Simulation summary

According to r2SCAN meta-GGA, B3P2As [P3m1, No. 156] has a calculated electronic band gap of 1.3 eV. According to HSE06 hybrid DFT, the (001) surface of Cu2RhSe4 [P2/m] (17.1 Å film) has a WF of 5.4 eV. According to r2SCAN meta-GGA, the (11-20) surface plane of KZn4P3 [R-3m, No. 166] (film 6.0 angstroms in thickness) has an electron affinity χ of 3.6 eV. At the DFT-LDA level, Ta6OsRu [P4/mmm] (remark: doubtful: it includes the strain energy of another functional's geometry) shows a mixing enthalpy with respect to P4/mmm Ta3Ru and P4/mmm Ta3Os of -2.398 meV per atom. According to PET-MAD-S 1.6 (machine-learned potential), Fr2Se3 [Cmc21, No. 36] has a cell volume per atom of 41 Å³/atom. According to GAM, WRuNi2 [I-4m2] has a N(E) within ~0.2 eV of EF of 0.915 states/eV per atom and a mean Fermi velocity ⟨vF⟩ of 2.647 10⁵ m/s. At the GGA-PBEsol level, the Zr_{Hf} defect in Hf2WCr3 [R-3m, No. 166] (dopant: Zr, 25%) shows a N(E) within ~0.4 eV of EF of 0.683 states/eV per atom. Experiment gives KTlO (C2/m) a = 12.87, b = 3.621, c = 6.286 Å (structure determination, on the paper's own axes). At the HSE06 hybrid DFT level, KTlO [C2/m] shows an a-axis lattice constant of 13.05 Å, a unit-cell edge length b of 3.642 Å, a lattice constant c of 6.321 Å, a crystal density of 5.997 g cm⁻³, a mean NN distance of 2.449 Å and a lattice parameter β (conventional cell) of 107.0 degrees.